Computed values

PBE gives Sc3In2N5 (R-3m) a CBM effective mass of 0.61 m₀. LDA predicts that MgY2Te4 (P-6m2) has a CBM effective mass of 1.02 m₀. PBE gives Rb4Si2GeCS2 (Cm, No. 8) (+2.4% uniaxial strain along [100], other dimensions held) a computed min. direct gap of 1.057 eV. LAK gives MgCoF4 (Cmmm, No. 65) a largest on-site spin moment of 2.780 Bohr magnetons. PBEsol predicts that AuCu3-type YIn3 (Pm-3m, No. 221) has a mean atomic volume of 23.8 Å3/atom. In experiments on it, the volume is 24.33 Å³/atom (diffraction). GFN1-xTB (tight binding) gives anatase TiO2 (-1% uniaxial strain along [001]) a min. optical phonon freq. at Γ (imag. as negative) of -54.67 cm^-1. LDA predicts that LiCdF3 (Pm-3m, No. 221) has a mean atomic volume of 9.3 Å3/atom. PBE+U gives KCrW2O8 (C2/m, No. 12) a total magnetic moment per atom of 0.25 μB/atom. BLYP gives LiAuSe (P6_3/mmc, No. 194) a min. optical phonon freq. at Γ (imag. as negative) of -127.4 cm^-1. PBEsol gives CdZnNb2S7 (C2) a calculated density of 3.830 g/cm^3, a mean nearest-neighbour (NN) spacing of 2.289 Å, a lattice constant a of 7.466 Å, a b of 10.77 Å, a lattice parameter c of 6.408 Å and a cell angle beta (conventional cell) of 98.37 °. PBEsol predicts that hexagonal CrSi2 (+1% uniaxial strain along [0001]) (remark: without LO-TO splitting) has a highest optical phonon frequency at Γ of 476 cm^-1. In the lab, CrSi2 (P6222) shows a highest zone-centre phonon of 456 cm⁻¹ (the highest Raman-active mode, at 295 K, by Raman spectroscopy, on a single crystal). PBEsol predicts that Sn2SiGeO8 (Immm, No. 71) (-1.5% biaxial strain in the (001) plane) has a harmonic average of the effective mass of holes over crystal directions of 1.340 m₀, a strain energy per atom of 10.66 meV atom⁻¹ and a mean in-plane stress σ_∥ (positive = tensile) of -10.84 GPa.